First-principles data

Experimentally, Bi2Se3 (R-3m) has a highest zone-centre phonon of 178 cm⁻¹ (at 4 K, by Raman scattering, on a single crystal). When rhombohedral Bi2Se3 (R-3m) (-1.2% uniaxial strain along [11-20]) is calculated with r2SCAN+D3(BJ) (remark: without LO-TO splitting), the highest optical phonon frequency at Γ is 186 cm-1. We ran HSE06 on Na2CaZnF6 (Fm-3m) (remark: doubtful) and found that its reciprocal of the direction-averaged inverse hole effective mass is 1.760 m_e. We ran PET-OMat-S (machine-learned potential) on orthorhombic Al3BNP3 (Pmm2) and found that its formation enthalpy is -0.42 eV per atom. When orthorhombic ScSrZn4 (Pmmm) is calculated with r2SCAN, the bulk modulus is 52 GPa. In the lab, SrCO3 (strontianite) shows a static permittivity of 8.85 (at 167 kHz). We ran PBEsol on post-aragonite SrCO3 (Pmmn) and found that its static dielectric constant κ is 24.0. We ran r2SCAN on FeAu5 (Cmmm) and found that its V/N is 16.9 Å^3/atom. When tetragonal Br4Cu2Fe (I-42m) is calculated with LDA, the calculated band gap is 0.00 eV. We ran SG4 on orthorhombic GaH4InK2 (Amm2) and found that its CBM effective mass is 0.13 m_e. We ran PBEsol on ZnSnSb2 (I-42d) (-3% uniaxial strain along [110], other dimensions held) (remark: without LO-TO splitting) and found that its highest optical phonon frequency at Γ is 216 cm-1. When triclinic AlCu2InSSe3 (P1) is calculated with PET-MAD-S 1.6 (machine-learned potential), the isotropic shear modulus μ (Hill approximation) is 25.30 GPa, the Young's modulus E in the Hill approximation is 67.11 GPa, the maximum phonon frequency at Γ (simulation cell) is 394.3 cm-1, the alloy formation enthalpy from the I-4 parent compounds Cu2InAlS4 and Cu2InAlSe4 is 2.975 meV atom⁻¹, the νH is 0.326 and the longitudinal acoustic velocity (polycrystalline average) is 4.414 km/s. We ran r2SCAN+SOC on Sn2Te (P63/mmc) and found that its V/N is 30.5 Å^3/atom. We ran vdW-DF3-opt1 on Hf2GaO (R3m) and found that its V/N is 15.1 Å^3/atom. When orthorhombic K2LiNaSe4Zn2 (C222) (using the K2NaLiZn2Te4 cell parameters) is calculated with LDA, the calculated band gap is 1.10 eV. When trigonal As6C6Mn2Os (P-31m) is calculated with revTPSS (remark: doubtful: it includes the strain energy of another functional's geometry), the formation enthalpy is 1.23 eV per atom. We ran r2SCAN on Cu2ZnIn2Se5 (Cm) and found that its average distance from Se to its 4 nearest neighbors is 2.510 Å. We ran r2SCAN+D3(BJ) on monoclinic OS3Si2 (C2) and found that its average high-frequency dielectric constant is 4.099 and its direction-averaged n(0) is 2.025. When rhombohedral H3LiMg (R3c) (under +0.75% shear between [11-20] and [1-100]) is calculated with PBEsol, the calculated band gap is 3.85 eV. When tetragonal AlCa2NbO6 (I4/m) is calculated with HSE06, the V/N is 11.1 Å^3/atom. When rhombohedral BaGa2H6 (R3m) is calculated with PET-MAD-S 1.6+D3(BJ) (machine-learned potential), the V/N is 16.0 Å^3/atom. We ran LDA on rhombohedral NiPdSi4 (R-3m) and found that its formation enthalpy is -0.35 eV per atom. We ran PBEsol on trigonal InY2Zn6 (P-3m1) and found that its bulk modulus is 82 GPa. When La4In4SeS (C2/m) is calculated with r2SCAN+rVV10, the calculated band gap is 0.00 eV. We ran HSE06 on AlB2-type B2Zr (P6/mmm) (under +1.5% shear between [0001] and [1-100]) and found that its density of states N(E) averaged over approximately EF ± 0.2 eV is 0.082 states/eV per atom, its strain energy per atom is 1.970 meV atom⁻¹ and its shear stress component is 4.139 GPa. When Sn2GeSi (R3m) is calculated with HSE06, the calculated direct band gap is 0.501 eV.